DFT results

Calculations on CaSc2AlO (P4/mmm) with LAK yield an atomic volume of 18.8 A^3/atom.
Calculations on AlCd2AgTe4 (#121) (at 1.5 gigapascals) with DFT-r2SCAN yield an atomic volume of 31.9 A^3/atom.
Calculations on Mg2SrN2 (#164) with DFT-PBEsol yield an atomic volume of 14.2 A^3/atom.
Calculations on NbW3GeSi7 (#99) with PET-MAD-S 1.6 (machine-learned potential) yield an atomic volume of 13.8 A^3/atom.
With HSE03, we obtain for Ni5SiAs (#123) (-0.5% uniaxial deformation along [001]) an atomic volume of 11.5 A^3/atom.
With optB88-vdW, we obtain for Y2La3Mg (#123) an atomic volume of 33.1 A^3/atom.
Calculations on NiSrGe (#129) with MACE-MPA-0 (machine-learned potential) yield an atomic volume of 22.6 A^3/atom. Measurements on NiSrGe (Pnma) find a volume of 22.71 Å³/atom (293 K, diffraction).
With PET-OMAD-S (machine-learned potential), we obtain for SiO2 (#20) (at 2 gigapascals) an atomic volume of 13.9 A^3/atom. Experimentally, SiO2 (C2221) at ambient pressure has a volume of 15.08 Å³/atom (diffraction).